First-principles data

HSEsol run on monoclinic lithium monophosphide(010) surface (space group P21/c), 12.3 Å film (remark: doubtful: it includes the strain energy of another functional's geometry) finished: surface formation energy = 0.93 J m-2
GGA-PBEsol run on tetragonal Cd4MgSe5(100) surface (space group I-4), 4.8 Å film finished: VBM depth below vacuum = 5.86 eV
MACE-MPA-0 (machine-learned potential) run on Ti2CrIr (space group P4/mmm) finished: bulk modulus B = 205 GPa
r2SCAN+SOC run on rhombohedral SnRh3Sr2 (space group R-3m), point defect Bi_Sn, 1 in 4 (remark: doubtful: it includes the strain energy of another functional's geometry) finished: substitutional energy = 0.59 eV
SevenNet-0 (machine-learned potential) run on tetragonal CuAg4(110) surface (space group P4/mmm), 4.0 Å film finished: surface formation energy = 0.89 J m-2
GGA-PBEsol run on triclinic NbTaP4 (space group P1) finished: volume per atom = 15.6 Å3/atom
TASK run on orthorhombic GaSBr (space group Pmn21), isolated sheet, 2 layers finished: conduction band minimum below the vacuum level = 3.48 eV
HSEsol run on tetragonal PtRu(110) surface (space group P4/nmm), 7.6 Å film finished: work function = 5.44 eV
mBEEF run on tetragonal platinum(II) sulfide (space group P42/mmc), point defect B_Pt, 1 in 16 finished: theoretical occupied-unoccupied gap = 0.000 eV
GGA-PBEsol run on cubic CoRuZrHf(110) surface (space group F-43m), 6.7 Å film finished: surface formation energy = 2.07 J m-2
HSE run on Sr2AuAl (space group R3m), neutral Al-on-Au antisite, 52-atom cell finished: electronic density of states near the Fermi level (within about 0.4 eV) = 0.687 states/eV per atom
r²SCAN run on cubic Cu4IrTa (space group F-43m), point defect Li_Cu, 1 in 16 finished: lattice parameter along the a axis = 6.701 Å, mean dopant-site bond length (CN = 6) = 2.319 Å, volume change per atom = -0.481 %
r²SCAN run on triclinic TlWOBr4 (space group P-1) finished: electronic density of states near the Fermi level (within about 0.4 eV) = 0.569 states/eV per atom
DFT-LDA run on ilmenite-type calcium stannate, substitutional Re on the Sn site, 1 out of 8 finished: total spin magnetic moment of the cell = 3.003 μB, maximum spin magnetic moment on a single atom = 2.216 μB
HSE run on 2H-tungsten ditelluride (space group P63/mmc), point defect Ir_W, 1 in 8 finished: theoretical largest energy gap near the Fermi level = 0.351 eV, theoretical occupied-unoccupied gap = 0.000 eV; vs experiment: WTe2 (Pmn21): band gap 0.07 eV (nanostructure, 1 layer, micro-focus laser ARPES at 30-40 K)
SevenNet-0 (machine-learned potential) run on tetragonal Ir5Ru4 (space group I4/mmm), point defect V_Ru×, 27-atom cell, Ru-rich finished: defect formation enthalpy ΔH_f = 1.62 eV
r²SCAN run on tetragonal Zn5AgSc4 (space group P4/mmm) finished: lattice parameter along the a axis = 3.304 Å, c lattice constant = 16.33 Å
HSEsol run on rhombohedral AcNaPo2(10-10) surface (space group R-3m), 8.3 Å film finished: theoretical band-gap energy = 1.65 eV
PBEsol+SOC run on tetragonal ZnCoIr2(100) surface (space group I-4m2), 3.7 Å film finished: work function = 4.29 eV
TASK run on monoclinic Cd2Mg2STe3(010) surface (space group Cm), 4.4 Å film finished: theoretical band-gap energy = 3.95 eV
GGA-PBEsol run on monoclinic WSb2S (space group C2/m) finished: theoretical band-gap energy = 0.00 eV
r2SCAN+D3(BJ)-ATM run on monoclinic Al2GaPSb2(010) surface (space group Cm), 6.3 Å film finished: VBM depth below vacuum = 5.26 eV
EAM (force field) run on orthorhombic AgAu2(100) surface (space group Cmcm), 6.1 Å film finished: surface formation energy = 1.02 J m-2
GGA-PBEsol run on monoclinic InAg(100) surface (space group P21/m), 13.0 Å film finished: mean nearest-neighbor separation = 2.787 Å, slab thickness between the outermost nuclei = 10.96 Å, minimum atomic pair distance r_min = 2.760 Å